DFT results

Task: estimate the r2SCAN-L result for Zr3GaC [Pm-3m, No. 221].
Answer: volume per atom 18.2 A^3/atom

Q: What does AM05 give for ZnMoN2 [P6_3/mmc, No. 194] (+0.75% equibiaxial strain in (10-10))?
A: The volume per atom is 9.7 A^3/atom.

Task: estimate the MACE-MPA-0 (machine-learned potential) result for Zr2As [P4/nmm, No. 129].
Answer: volume per atom 19.3 A^3/atom

Task: estimate the DFT (PBEsol) result for Na3LiH4S4 [P1, No. 1].
Answer: volume per atom 19.9 A^3/atom

Q: What does MACE-MPA-0 (machine-learned potential) give for Zn2SnSiAs4 [I-42m, No. 121] (external pressure of 0.5 GPa)?
A: The volume per atom is 24.0 A^3/atom.

Q: What does r2SCAN meta-GGA give for Ta4Mo [R-3m]?
A: The volume per atom is 17.5 A^3/atom.

Q: What does PET-MAD-S 1.6 (machine-learned potential) give for Ba3Hf3Sb2P4 [P-1, No. 2]?
A: The volume per atom is 26.9 A^3/atom.

Task: estimate the DFT (PBEsol) result for Ir2Si3Ge [Pm].
Answer: volume per atom 15.7 A^3/atom

Experimentally, WB2 (P6/mmm) has a volume of 8.03 Å³/atom (diffraction).
Q: What does DFT-LDA give for WB2 [R-3m]?
A: The volume per atom is 9.3 A^3/atom.

Q: What does PET-OMAD-S (machine-learned potential) give for KRb3Pt2H4 [P-4m2]?
A: The volume per atom is 25.4 A^3/atom.

Q: What does r2SCAN meta-GGA give for zinc-blende GaSb [F-43m] (-1% biaxial strain in the (001) plane)?
A: The volume per atom is 28.5 A^3/atom.

Q: What does MACE-MPA-0 (machine-learned potential) give for Nb5Mo [Cmmm] (-2.4% uniaxial strain along [010])?
A: The volume per atom is 17.7 A^3/atom.

Task: estimate the r2SCAN meta-GGA result for cadmium silicon phosphide (CdSiP2) [I-42d, No. 122] (uniaxial [110] strain of +3.6%).
Answer: volume per atom 21.5 A^3/atom

Q: What does HSE06 hybrid DFT give for CsKAsH [P3m1, No. 156]?
A: The volume per atom is 34.7 A^3/atom.

Q: What does OFR2 give for BaCu2BP [I4mm, No. 107]?
A: The volume per atom is 17.3 A^3/atom.

Q: What does SG4 give for Cu2CdGeSeTe3 [Cm] (+0.75% biaxial strain in the (001) plane)?
A: The volume per atom is 26.6 A^3/atom.

Task: estimate the r2SCAN+D3(BJ) result for titanium monofluoride (TiF) [R-3m, No. 166] (-1% equibiaxial strain in (0001)).
Answer: volume per atom 12.7 A^3/atom

Q: What does DFT (PBEsol) give for Sr6Ag3AlSn2 [C2, No. 5] (uniaxial [001] strain of -1%)?
A: The volume per atom is 31.7 A^3/atom.

When BP (F-43m) is measured, the volume is 11.77 Å³/atom (diffraction).
Q: What does optB88-vdW give for zinc-blende BP [F-43m]?
A: The volume per atom is 12.0 A^3/atom.

Experimentally, SrZrO3 (Pnma) has a volume of 13.79 Å³/atom (diffraction).
Task: estimate the r2SCAN meta-GGA result for strontium zirconate (SrZrO3) [P2_1/m, No. 11].
Answer: volume per atom 18.7 A^3/atom

Q: What does HSE06 hybrid DFT give for TiVTa2O8 [Imm2, No. 44]?
A: The volume per atom is 11.2 A^3/atom.

Q: What does HSE12 give for YSc2InN [P4/mmm, No. 123] (uniaxial [110] strain of +0.75%)?
A: The volume per atom is 19.2 A^3/atom.

Task: estimate the r2SCAN meta-GGA result for HfTaWMo [Pmmm, No. 47].
Answer: volume per atom 17.4 A^3/atom

Task: estimate the HSE06 hybrid DFT result for Cd3Zn3S2Se4 [P3m1, No. 156] (uniaxial [1-100] strain of -1.6%).
Answer: volume per atom 24.7 A^3/atom

Task: estimate the r2SCAN meta-GGA result for ordered CdSe0.5Te0.5 [R-3m, No. 166].
Answer: volume per atom 25.5 A^3/atom

Task: estimate the r2SCAN+SOC result for L12 TiAl3 [Pm-3m].
Answer: volume per atom 15.5 A^3/atom

Q: What does PET-OMAD-S (machine-learned potential) give for sulvanite-type Cu3VTe4 [P-43m]?
A: The volume per atom is 24.6 A^3/atom.

Q: What does DFT (PBEsol) give for Ga3Te2 [C2/m, No. 12]?
A: The volume per atom is 23.9 A^3/atom.

Q: What does DFT (PBEsol) give for RuPb2 [I4/mcm]?
A: The volume per atom is 21.3 A^3/atom.

Q: What does r2SCAN meta-GGA give for Bi3SbNb4O16 [P1, No. 1]?
A: The volume per atom is 13.8 A^3/atom.

Task: estimate the DFT (PBEsol) result for K2AgIrCl6 [P-3m1, No. 164].
Answer: volume per atom 27.0 A^3/atom

Task: estimate the DFT (PBEsol) result for ordered Si2.5Ge1.5C [R3m, No. 160] (external pressure of 4 GPa).
Answer: volume per atom 15.7 A^3/atom